First-principles data

Cd4ZnSeTe4 (Cm), neutral Cd vacancy (site 2 of 4), 30-atom cell / DFT-PBEsol / theoretical widest gap near the Fermi level: 0.837 eV / theoretical gap between filled and empty levels: 0.000 eV
Zn8S4Se3Te (No. 156), Sb_S (site 3 of 4), 1 out of 12 / DFT-PBEsol / theoretical widest gap near the Fermi level: 0.638 eV / theoretical gap between filled and empty levels: 0.000 eV
Rb2MgCdF6 (No. 225), Zn_Cd, 1 out of 4 / DFT-HSE06 / theoretical widest gap near the Fermi level: 7.401 eV / theoretical gap between filled and empty levels: 7.401 eV
RhSi3As2 (No. 1) / ωB97X (remark: doubtful: the k-points may have missed a band edge, or a crossing of bands) / theoretical widest gap near the Fermi level: 5.352 eV / theoretical gap between filled and empty levels: 5.352 eV
Cd6S5Se (No. 10) / r2SCAN+D4 / theoretical widest gap near the Fermi level: 0.425 eV / theoretical gap between filled and empty levels: 0.425 eV
LiLa2FeO6 (R-3), Hf substituting for La, 1 in 8 / M05-2X (remark: not the ground state; doubtful) / theoretical widest gap near the Fermi level: 4.310 eV
CaMn2NAs (Cmcm) / PBE0 / theoretical widest gap near the Fermi level: 2.131 eV / theoretical gap between filled and empty levels: 2.131 eV / largest spin moment on one atom: 3.616 μB
Si2CN4 (No. 41), Ni_C, Ni doping level: 12.5% / vdW-DF-cx / theoretical widest gap near the Fermi level: 2.673 eV / theoretical gap between filled and empty levels: 1.255 eV
AgAlSSe (No. 24), Hg_Al, 1 out of 8 / DFT-HSE06 / theoretical widest gap near the Fermi level: 1.926 eV / theoretical gap between filled and empty levels: 0.000 eV / net spin moment of the cell: 1 μB / largest spin moment on one atom: 0.143 μB
SrCaO2 (No. 123) / DFT-HSE06 / theoretical widest gap near the Fermi level: 4.938 eV / theoretical gap between filled and empty levels: 4.938 eV
ScGaAl2N4 (No. 65), Ge_Ga, 1 out of 4 / mBEEF / theoretical widest gap near the Fermi level: 2.447 eV / theoretical gap between filled and empty levels: 0.000 eV
Mg3Cd2Zn3S8 (No. 6), P_S (site 6 of 8), 1 out of 16 / DFT-r2SCAN (remark: doubtful: the moment doesn't fit the electron count, so bands are partly filled on this k-mesh) / theoretical widest gap near the Fermi level: 2.039 eV / theoretical gap between filled and empty levels: 0.000 eV
RbBr2Cl (No. 2), F_Cl, 1 out of 6 / HISS / theoretical widest gap near the Fermi level: 4.124 eV / theoretical gap between filled and empty levels: 4.124 eV
SiP2O7 (No. 14), V_O^0 (site 2 of 4), supercell of 40 atoms / DFT-PBEsol / theoretical widest gap near the Fermi level: 4.018 eV / theoretical gap between filled and empty levels: 4.018 eV
CaHgO2 (No. 194) / DFT-HSE06 / theoretical widest gap near the Fermi level: 3.848 eV / theoretical gap between filled and empty levels: 3.848 eV
Ge, Bi_Ge, 1 out of 32 / DFT-HSE06 / theoretical widest gap near the Fermi level: 0.361 eV / theoretical gap between filled and empty levels: 0.000 eV
Cs3Rb2CuSb2 (R-3m), neutral Cs vacancy (next to 4 Cs, 3 Cu, 4 Rb and 3 Sb), 32-atom cell / r2SCAN+rVV10 / theoretical widest gap near the Fermi level: 1.260 eV / theoretical gap between filled and empty levels: 0.000 eV
CuB2SnO6 (No. 2), F_O (site 1 of 3), 1 out of 18 / DD-RSH-CAM (remark: doubtful) / theoretical widest gap near the Fermi level: 2.668 eV
P4N6O (Pnnm), Se substituting for N (3-fold site), 1 in 24 / DFT-HSE06 / theoretical widest gap near the Fermi level: 2.471 eV / theoretical gap between filled and empty levels: 0.941 eV / net spin moment of the cell: 1 μB / largest spin moment on one atom: 0.168 μB
LiAlSe2 (I-42d) / RS-DDH / theoretical widest gap near the Fermi level: 4.338 eV / theoretical gap between filled and empty levels: 4.338 eV [measured: LiAlSe2 (Pna21): band gap = 3.6 eV (powder, optical band gap)]
In2S3 (R-3c), As substituting for In, 1 in 12 / DD-PBE0 / theoretical widest gap near the Fermi level: 1.322 eV / theoretical gap between filled and empty levels: 1.322 eV [measured: undoped In2S3 (β, I41/amd): band gap = 2.0 eV (direct)]
Cu2MnSiS4 (I-42m), In substituting for Si, 1 in 5 / r2SCAN+rVV10 / theoretical widest gap near the Fermi level: 1.037 eV / theoretical gap between filled and empty levels: 0.000 eV
β2-Na2ThF6, H_i^0, supercell of 27 atoms / DFT-PBEsol / theoretical widest gap near the Fermi level: 6.664 eV / theoretical gap between filled and empty levels: 0.000 eV
MgCd7S4Se4 (No. 1), Mg_i^0, supercell of 32 atoms / DFT (LDA) / theoretical widest gap near the Fermi level: 0.565 eV / theoretical gap between filled and empty levels: 0.146 eV
cubic Hf3N4, Co_Hf, 1 out of 12 / DFT-HSE06 (remark: doubtful: a missing or small moment may come from starting with too little spin, or none) / theoretical widest gap near the Fermi level: 1.308 eV / theoretical gap between filled and empty levels: 0.000 eV / net spin moment of the cell: 0.000 μB / largest spin moment on one atom: 0.002 μB [measured: undoped Hf3N4 (cubic Th3P4 type, I-43d): band gap = 1.8 eV (nearly direct; spectroscopy combined with theory, soft X-ray spectroscopy)]
BiSb3SeTe5, free-standing 2D crystal / DFT-PBEsol / theoretical widest gap near the Fermi level: 0.711 eV / theoretical gap between filled and empty levels: 0.711 eV
GeSeTe (C2), neutral Ge vacancy, 36-atom cell / DFT-HSE06 / theoretical widest gap near the Fermi level: 0.987 eV / theoretical gap between filled and empty levels: 0.987 eV
CuAlTe2 (I-42d), Mn substituting for Al, 1 in 10 / DFT-HSE06 (remark: doubtful: the step to a band edge, which was taken from another method's bands, may not hold here) / theoretical widest gap near the Fermi level: 1.768 eV [measured: undoped CuAlTe2 (I-42d): band gap = 2.06 eV (approximate)]
Bi3SbS3Te3 (No. 8), Cu_i^0, supercell of 30 atoms / HSE06+D3(BJ) (remark: doubtful) / theoretical widest gap near the Fermi level: 0.867 eV / net spin moment of the cell: 0.000 μB / largest spin moment on one atom: 0.000 μB
K2PtAs2 (No. 15), V_Pt^0, supercell of 30 atoms / mBEEF / theoretical widest gap near the Fermi level: 1.040 eV / theoretical gap between filled and empty levels: 1.040 eV
Ga8Te3Se4S (No. 1), Bi_Se (site 3 of 4), 1 out of 8 / HSE06+D3(BJ) / theoretical widest gap near the Fermi level: 0.448 eV / theoretical gap between filled and empty levels: 0.000 eV
AgC4NH3I (No. 2), V_C^0 (site 4 of 4), supercell of 60 atoms / r2SCAN+rVV10 / theoretical widest gap near the Fermi level: 1.354 eV / theoretical gap between filled and empty levels: 1.354 eV [measured: undoped AgC4NH3I (P-1): optical gap = 2.92 eV (powder, diffuse reflectance)]